crystal & symmetry & functional & static relative permittivity & measured \\
\hline
ordered Sr$_{0.5}$Ca$_{0.5}$O$_{2}$ & C2 & r2SCAN & 8 & - \\
FeKMo$_{2}$O$_{8}$ & C2/c & r2SCAN+U and HSE06 & 9 & - \\
Mn$_{2}$NiO$_{6}$Sn & P1 & r2SCAN+U and HSE06 & 12 & - \\
C$_{3}$CsN$_{3}$O & P2$_{1}$/c & r2SCAN & 5 & - \\
Ba$_{4}$In$_{6}$O$_{13}$ & Iba2 & r2SCAN & 17 & - \\
CHKN$_{4}$O & P2$_{1}$/c & r2SCAN and r2SCAN+rVV10 & 4 & - \\
ClCrO$_{3}$Rb & P2$_{1}$/c & r2SCAN & 5 & - \\
BaZnSnS4 & Fdd2 & r2SCAN and r2SCAN+rVV10 & 9 & - \\
Ba(OH)I & Pnma & r2SCAN and r2SCAN+rVV10 & 8 & - \\
lanthanum chromium ruthenium oxide LaCrRuO6 & P-1, no. 2 & r2SCAN+U and HSE06 & 23 & - \\
Ge4Se9 & Pca21 & r2SCAN and r2SCAN+rVV10 & 8 & - \\
AuGeSc & F$\bar{4}$3m & r2SCAN & 21 & - \\
hexagonal Si$_{2}$W & P6$_{2}$22 & r2SCAN & 51 & - \\
C$_{2}$La$_{2}$N$_{4}$O & C2/c & r2SCAN & 14 & - \\
AsGeSe & Pnna & r2SCAN and r2SCAN+rVV10 & 11 & - \\
Ag$_{3}$F$_{12}$Sb & P$\bar{1}$ & PBEsol+U & 7 & - \\
AgCrO$_{6}$Te & Cc & r2SCAN and HSE06 & 14 & - \\
ordered Mg$_{0.2}$Zn$_{0.8}$Te & P3m1 & r2SCAN and r2SCAN+rVV10 & 10 & - \\
CdCu$_{2}$GeS$_{2}$Se$_{2}$ & Fmm2 & r2SCAN & 12 & - \\
witherite (BaCO3) & Pnma & r2SCAN & 7 & static permittivity 8.53 (powder, 291 K, dielectric measurement at 200 kHz) \\
Cu$_{2}$SSe$_{3}$SiZn & Cm & r2SCAN & 10 & - \\
SrIn2SnO6 & R-3 & r2SCAN & 9 & - \\
AgInO$_{8}$Se$_{2}$ & C2/m & r2SCAN & 8 & - \\
BaSi4O9 & P321 & r2SCAN & 9 & - \\